- BiFeO6PbSr (No. 216): WC (remark: not the ground state; doubtful) density of states N(E) averaged over approximately EF ± 0.2 eV 0.208 states/eV per atom, spin polarisation in the vicinity of the Fermi level -81.39 %
- Al3GaN4 (No. 115), biaxially strained by -3.6% in the (110) plane: HSE06@PBE theoretical min. direct gap 4.477 eV [experimental value: Al0.75Ga0.25N (alloy, wurtzite, P63mc): band gap = 5.25 eV (film, 300 K, deep-UV photoluminescence)]
- CdS3SeZn3 (No. 6): DFT-PBEsol formation energy -0.72 eV/atom
- NbRu (P4/mmm), -2.4% uniaxial strain along [110]: DFT-PBE volume 15.9 Å³ per atom [experimental value: unstrained NbRu (P4/mmm): volume = 15.88 Å³/atom (diffraction)]
- InAlSb2 (P-4m2), -0.75% biaxial strain in the (001) plane: PET-MAD-S 1.6 (machine-learned potential) lowest zone-center optical phonon frequency (negative if imaginary) 47.53 cm^-1
- CrNbPb (No. 189): DFT-PBE magnetization M 0.67 Bohr magnetons per atom
- Zr4AlN3 (P63/mmc): PET-MAD-S 1.6 (machine-learned potential) C44 130.3 GPa
- HfO2 (Pca21), -0.8% uniaxial strain along [010]: PET-MAD-S 1.6+D3(BJ) (machine-learned potential) strain-induced change in total energy 0.777 meV atom⁻¹, axial stress under uniaxial loading (tensile positive) -2.772 GPa
- AlO6TiY2 (No. 225): DFT-PBEsol density of states N(E) averaged over approximately EF ± 0.2 eV 0.426 states/eV per atom, spin polarisation in the vicinity of the Fermi level 47.59 %, largest atomic spin magnetic moment 0.386 μ_B
- LiIn (Pm-3m): DFT-PBEsol (remark: without LO-TO splitting) highest-frequency Γ mode without LO–TO splitting 307 cm^-1
- HfO6PbSnTi (No. 216): MACE-MPA-0 (machine-learned potential) lowest zone-center optical phonon frequency (negative if imaginary) -168.0 cm^-1
- CNbW (No. 160), lattice fixed to that of WMoC: WC density of states N(E) averaged over approximately EF ± 0.2 eV 0.574 states/eV per atom, mean Fermi velocity ⟨vF⟩ 5.489 10⁵ m/s
- Ag2CaHfSn4 (No. 123): DFT-r2SCAN (remark: doubtful: it includes the strain energy of another functional's geometry) formation energy -0.20 eV/atom
- ZnSiO3 (Ibam), +2.4% uniaxial strain along [001]: DFT-PBE longest Si–X distance (X = first-shell neighbor) 1.653 Å, average lateral strain -1.192 %
- Cl4CuIn (No. 65), 6 GPa: RPBE theoretical electronic band gap 0.29 eV
- CuAu-ordered CuInS2 (No. 115): DFT-r2SCAN (remark: without LO-TO splitting) highest-frequency Γ mode without LO–TO splitting 306 cm^-1 [experimental value: CuInS2 (I-42d): highest zone-centre phonon = 328 cm⁻¹ (infrared spectroscopy)]